Simulation summary

WC predicts that tetragonal Ni8PtFe2Mn (P4mm, no. 99) (remark: doubtful: it includes the strain energy of another functional's geometry) has a formation energy per atom of -0.10 eV atom⁻¹.
PET-OMat-S (machine-learned potential) predicts that cubic CdNi4Ce (F-43m, no. 216) (-1.5% uniaxial strain along [001]) (remark: without LO-TO splitting) has a highest optical phonon frequency at Γ of 291 cm-1.
revPBE predicts that rhombohedral AuPd (R-3m, no. 166) (remark: doubtful) has a DOS near EF (about ±0.2 eV) of 0.628 states/eV per atom.
HSE03 predicts that orthorhombic ordered Zr0.5Ti0.5O2 (Cmmm, no. 65) (+1% biaxial strain in the (001) plane) has a theoretical lowest direct band-gap energy E_dir of 3.514 eV. Experiment gives unstrained Zr0.5Ti0.5O2 (alloy, Pbcn) a band gap of 3.65 eV (diffuse reflectance at room temperature).
PBEsol+SOC predicts that zinc-blende GaN (F-43m) has a theoretical VBM–CBM gap of 1.60 eV. As measured, GaN (F-43m) has a band gap of 3.3 eV (zincblende, 0 K).
MACE-MPA-0 (machine-learned potential) gives tetragonal MoZrHf2N4 (P4mm, no. 99) (at 4 GPa) an average volume per atom of 11.4 Å3/atom.
DFT (LDA) predicts that ZrSnS3Se (P3m1) (at 3 GPa) has an average volume per atom of 21.0 Å3/atom.
DFT (r2SCAN) predicts that cubic PtBaGe (P213, no. 198) (remark: doubtful: it includes the strain energy of another functional's geometry) has a formation energy per atom of -1.00 eV atom⁻¹.